With PET-OMat-S (machine-learned potential), we obtain for Ru₂V₂Ti₂NbZr (P-4m2, No. 115) an elastic stiffness c44 of 46.75 GPa, a highest Γ-point phonon frequency of the simulation cell of 240.9 cm^-1, a Hill-averaged Poisson ratio of 0.336, a speed of sound (longitudinal, polycrystalline) of 5.369 km/s, a S-wave velocity of the polycrystalline material of 2.665 km/s and an elastic Debye temperature θD of 353.1 K.
Calculations on UNa₂F₆ (P321, No. 150) with PBEsol yield an elastic stiffness c44 of 24.13 GPa, a highest spin moment of any atom of 1.661 μB, a Hill-averaged Poisson ratio of 0.296, a speed of sound (longitudinal, polycrystalline) of 3.876 km/s, a S-wave velocity of the polycrystalline material of 2.087 km/s and an elastic Debye temperature θD of 297.3 K.
Calculations on Ni₃Ta₄ (P6/mmm, No. 191) with MACE-MPA-0 (machine-learned potential) yield an elastic stiffness c44 of 72.87 GPa, a Hill-averaged Poisson ratio of 0.319, a speed of sound (longitudinal, polycrystalline) of 4.811 km/s, a S-wave velocity of the polycrystalline material of 2.482 km/s and an elastic Debye temperature θD of 336.3 K.
Calculations on Al₄Fe₅Mn (P4/mmm, No. 123) with SevenNet-l3i5 (machine-learned potential) yield an elastic stiffness c44 of 121.6 GPa, a Hill-averaged Poisson ratio of 0.299, a speed of sound (longitudinal, polycrystalline) of 6.791 km/s, a S-wave velocity of the polycrystalline material of 3.638 km/s and an elastic Debye temperature θD of 531.0 K.
Calculations on ZrTaSi (P-62m) with SevenNet-l3i5 (machine-learned potential) yield an elastic stiffness c44 of 54.62 GPa, a Hill-averaged Poisson ratio of 0.363, a speed of sound (longitudinal, polycrystalline) of 4.828 km/s, a S-wave velocity of the polycrystalline material of 2.237 km/s and an elastic Debye temperature θD of 286.0 K.
Calculations on Tl₃Sc₅ (P4/mmm, No. 123) with MACE-MPA-0 (machine-learned potential) (remark: doubtful: it relaxed to a cell whose proportions differ from the given one's by over 8%) yield an elastic stiffness c44 of 44.87 GPa, a Hill-averaged Poisson ratio of 0.322, a speed of sound (longitudinal, polycrystalline) of 3.594 km/s, a S-wave velocity of the polycrystalline material of 1.843 km/s and an elastic Debye temperature θD of 212.5 K.
Calculations on Ti2IrPtCu2Al2 (P-4m2) with PET-OMat-S (machine-learned potential) yield an elastic stiffness c44 of 89.10 GPa, a Hill-averaged Poisson ratio of 0.387, a speed of sound (longitudinal, polycrystalline) of 4.801 km/s, a S-wave velocity of the polycrystalline material of 2.058 km/s and an elastic Debye temperature θD of 284.9 K.
With PET-OMat-S (machine-learned potential), we obtain for ScInN₂ (P-3m1, No. 164) an elastic stiffness c44 of 92.25 GPa, a Hill-averaged Poisson ratio of 0.314, a speed of sound (longitudinal, polycrystalline) of 6.383 km/s, a S-wave velocity of the polycrystalline material of 3.322 km/s and an elastic Debye temperature θD of 454.8 K.
Calculations on Cd₃BeS₂Te₂ (R3m, No. 160) with PBEsol yield an elastic stiffness c44 of 14.03 GPa, a Hill-averaged Poisson ratio of 0.349, a speed of sound (longitudinal, polycrystalline) of 3.827 km/s, a S-wave velocity of the polycrystalline material of 1.845 km/s and an elastic Debye temperature θD of 207.9 K.
With r2SCAN, we obtain for CuNi₄Pt₃ (I4/mmm, No. 139) (remark: doubtful) an elastic stiffness c44 of 119.0 GPa, an orbital part of the moment on the most strongly magnetic element of 0.045 μB, a Hill-averaged Poisson ratio of 0.329, a speed of sound (longitudinal, polycrystalline) of 4.814 km/s, a S-wave velocity of the polycrystalline material of 2.431 km/s and an elastic Debye temperature θD of 348.3 K.
Calculations on SnCd₂Pb₂Se₅ (R-3m, No. 166) (R-3m atomic arrangement with 25% mixed pairs) with PET-OMat-S (machine-learned potential) yield an elastic stiffness c44 of 21.97 GPa, a highest Γ-point phonon frequency of the simulation cell of 156.4 cm^-1, a configurational energy relative to the ordered R-3m structure containing 0% unlike pairs of -1.257 meV atom⁻¹, a Hill-averaged Poisson ratio of 0.335, a speed of sound (longitudinal, polycrystalline) of 3.284 km/s and a S-wave velocity of the polycrystalline material of 1.637 km/s.
With MACE-MPA-0 (machine-learned potential), we obtain for Al₂CuPt₃ (P3m1, No. 156) an elastic stiffness c44 of 54.08 GPa, a Hill-averaged Poisson ratio of 0.361, a speed of sound (longitudinal, polycrystalline) of 4.192 km/s, a S-wave velocity of the polycrystalline material of 1.953 km/s and an elastic Debye temperature θD of 267.0 K.
With PET-MAD-S 1.6+D3(BJ) (machine-learned potential), we obtain for AgNa₂F₃ (P-3m1, No. 164) an elastic stiffness c44 of 8.96 GPa and a Hill-averaged Poisson ratio of 0.386.
With PET-OMAD-S (machine-learned potential), we obtain for BeCd6Te7 (R3) an elastic stiffness c44 of 13.39 GPa, a Hill-averaged Poisson ratio of 0.338, a speed of sound (longitudinal, polycrystalline) of 3.279 km/s, a S-wave velocity of the polycrystalline material of 1.621 km/s and an elastic Debye temperature θD of 170.4 K.
With SevenNet-l3i5 (machine-learned potential), we obtain for In6AlAs6Bi (R3m) an elastic stiffness c44 of 17.11 GPa, a Hill-averaged Poisson ratio of 0.324, a speed of sound (longitudinal, polycrystalline) of 3.652 km/s, a S-wave velocity of the polycrystalline material of 1.863 km/s and an elastic Debye temperature θD of 199.5 K.
Calculations on BaAgBi (P63/mmc) with r2SCAN yield an elastic stiffness c44 of 22.23 GPa, a Hill-averaged Poisson ratio of 0.235, a speed of sound (longitudinal, polycrystalline) of 3.088 km/s, a S-wave velocity of the polycrystalline material of 1.817 km/s and an elastic Debye temperature θD of 185.7 K. As measured, BaAgBi (P63/mmc) has a Debye temperature of 173 K (single crystal, calorimetric, low-temperature Cp/T fit with T^3 and T^5 terms).
Calculations on Ga₂Ni₃IrMn₂ (P-4m2, No. 115) with PET-OMat-S (machine-learned potential) yield an elastic stiffness c44 of 109.7 GPa, a Hill-averaged Poisson ratio of 0.320, a speed of sound (longitudinal, polycrystalline) of 4.964 km/s, a S-wave velocity of the polycrystalline material of 2.555 km/s and an elastic Debye temperature θD of 365.8 K.
Calculations on HfAgSi2 (P4/nmm) with SevenNet-l3i5 (machine-learned potential) yield an elastic stiffness c44 of 45.17 GPa, a Hill-averaged Poisson ratio of 0.337, a speed of sound (longitudinal, polycrystalline) of 4.663 km/s, a S-wave velocity of the polycrystalline material of 2.315 km/s and an elastic Debye temperature θD of 300.4 K.
Calculations on iron palladium (R-3m, No. 166) with EAM (force field) yield an elastic stiffness c44 of 46.02 GPa, a Hill-averaged Poisson ratio of 0.361, a speed of sound (longitudinal, polycrystalline) of 4.888 km/s, a S-wave velocity of the polycrystalline material of 2.282 km/s and an elastic Debye temperature θD of 323.1 K.
Calculations on Fe₅Ta₄Ge (P4/mmm, No. 123) with MACE-MPA-0 (machine-learned potential) yield an elastic stiffness c44 of 77.92 GPa, a Hill-averaged Poisson ratio of 0.338, a speed of sound (longitudinal, polycrystalline) of 4.615 km/s, a S-wave velocity of the polycrystalline material of 2.281 km/s and an elastic Debye temperature θD of 317.6 K.
With EAM (force field), we obtain for AuPt₆Fe (P4/mmm, No. 123) an elastic stiffness c44 of 73.30 GPa, a Hill-averaged Poisson ratio of 0.394, a speed of sound (longitudinal, polycrystalline) of 4.118 km/s, a S-wave velocity of the polycrystalline material of 1.721 km/s and an elastic Debye temperature θD of 236.6 K.
Calculations on Ag2B (P63/mmc) with MACE-MPA-0 (machine-learned potential) yield an elastic stiffness c44 of 28.29 GPa, a Hill-averaged Poisson ratio of 0.352, a speed of sound (longitudinal, polycrystalline) of 3.557 km/s, a S-wave velocity of the polycrystalline material of 1.699 km/s and an elastic Debye temperature θD of 231.2 K.
With MACE-MPA-0 (machine-learned potential), we obtain for HfMn3Zn8 (P3m1) an elastic stiffness c44 of 38.15 GPa, a Hill-averaged Poisson ratio of 0.272, a speed of sound (longitudinal, polycrystalline) of 4.226 km/s, a S-wave velocity of the polycrystalline material of 2.367 km/s and an elastic Debye temperature θD of 319.2 K.
Calculations on Cu₈Pt (I4/mmm, No. 139) with EAM (force field) yield an elastic stiffness c44 of 86.92 GPa, a Hill-averaged Poisson ratio of 0.310, a speed of sound (longitudinal, polycrystalline) of 4.294 km/s, a S-wave velocity of the polycrystalline material of 2.253 km/s and an elastic Debye temperature θD of 330.7 K.